Calculated properties

Calculations on intermetallic FeRh₃Al₂ (space group #123) (uniaxial [100] strain of -3%) with SevenNet-l3i5 (machine-learned potential) yield a lowest optical phonon at the zone centre (negative if imaginary) of 87.74 cm⁻¹.
With r²SCAN, we obtain for gray antimony (Sb) (+0.5% equibiaxial strain in (112̄0)) a lattice constant a of 4.354 Å, a lattice constant c of 11.68 Å, a density of 6.353 g/cm³, a mean distance to the nearest neighbour of 2.921 Å, a shortest distance from Sb to its first shell of neighbours of 2.921 Å and a longest distance from Sb to its first shell of neighbours of 2.928 Å. In experiments on unstrained Sb (A7, R-3m), a = 4.307, c = 11.273 Å (299 K) and the density is 6.62 g/cm³.
With r²SCAN, we obtain for trimanganese silicide (space group #223) (remark: doubtful) a formation energy of -0.05 eV per atom. In the lab, Mn3Si (cubic, Fm-3m) shows a formation enthalpy of -110.5 kJ/mol, or -0.2863 eV/atom (298 K).
With PBEsol, we obtain for Mg₃Cu₄S₅Se₂ (space group #160) a computed band gap of 0.00 eV.
Calculations on the zirconium sulfide Zr₂S (space group #194) with HSEsol yield a density of states within about 0.2 eV of the Fermi level of 0.301 states/eV per atom.
Calculations on Ta3C2P (space group P63/mmc) with r²SCAN yield a formation energy of -0.78 eV per atom.
With r²SCAN, we obtain for inverse Heusler Fe₂CoSi (space group #216) (+1.5% equibiaxial strain in (001)) a magnetic moment of 1.36 μB per atom. Experimentally, unstrained Fe2CoSi (F-43m) has a saturation moment per atom of 1.3 μB (polycrystal, 1.8 K, SQUID magnetometry).
With GW (G0W0@HSE06), we obtain for the aluminum selenide Al₂Se₅ (space group #87) (under uniaxial strain of +2% in the [100] direction, other dimensions fixed) a computed band gap of 2.75 eV.
Calculations on Ba₃Sr₃P₃ICl₂ (space group #8) with PBEsol (remark: doubtful) yield a mean electronic relative permittivity of 5.863 and a long-wavelength refractive index (mean over directions) of 2.421.
With PBEsol, we obtain for copper dialuminide (space group #65) a volume of 14.2 Å³ per atom. Experimentally, CuAl2 (I4/mcm) has a volume of 14.96 Å³/atom (diffraction).
Calculations on CaZn2P2 (space group P-3m1) with HSE06@PBE yield a computed smallest direct gap of 1.919 eV.
Calculations on indium (space group #63) with BEEF-vdW yield a density of states within about 0.2 eV of the Fermi level of 0.464 states/eV per atom, a Drude plasma energy (mean over directions) of 10.06 eV and a resistivity times mean free path, ρλ (mean over directions) of 7.381 10⁻¹⁶ Ω m². Experimentally, In (I4/mmm) has a plasma energy of 10.9 eV (unrestricted Drude plus two-Lorentz fit).
With r²SCAN, we obtain for intermetallic W₂Nb₅ (space group #166) (lattice parameters set to Ta₂Nb₅ values) a lowest optical phonon at the zone centre (negative if imaginary) of 120.9 cm⁻¹.
With PET-OMat-S (machine-learned potential), we obtain for intermetallic HfTiMoZn (space group #99) a volume of 17.2 Å³ per atom.
With r2SCAN+SOC, we obtain for intermetallic WTa (space group #227) (lattice parameters set to WMo values) a density of states within about 0.2 eV of the Fermi level of 0.671 states/eV per atom.
Calculations on Cu₂CdHfSe₂Te₂ (space group #42) with r²SCAN (remark: doubtful) yield a mean electronic relative permittivity of 9.039 and a long-wavelength refractive index (mean over directions) of 3.006.
With r²SCAN, we obtain for intermetallic TiAu₄ (space group #87) (uniaxial [100] strain of +1.5%) a volume of 17.0 Å³ per atom.
With PBEsol, we obtain for Hg2Zn2S3Te (space group P3m1) (remark: without LO-TO splitting) a highest zone-center phonon of 316 cm⁻¹.
With PBEsol, we obtain for Ba8CuAu3 (space group C2/m) a volume of 38.7 Å³ per atom.
With B3LYP, we obtain for the lutetium niobium oxide Lu₃NbO₇ (space group #63) a lowest optical phonon at the zone centre (negative if imaginary) of -96.65 cm⁻¹.
Calculations on copper aluminum sulfide (space group #5) with PET-OMAD-S (machine-learned potential) yield a volume of 20.3 Å³ per atom. In experiments on CuAlS2 (I-42d), the volume is 18.38 Å³/atom (diffraction).
With MACE-MPA-0 (machine-learned potential), we obtain for HfSn₂GeO₈ (space group #10) (remark: without LO-TO splitting) a highest zone-center phonon of 735 cm⁻¹.
Calculations on the zirconium aluminum oxide Zr₆AlO (space group #148) with HSE06 yield a density of states within about 0.2 eV of the Fermi level of 0.600 states/eV per atom.
With LDA (VWN), we obtain for BaNiBr6 (space group R-3m) a density of states within about 0.2 eV of the Fermi level of 0.415 states/eV per atom.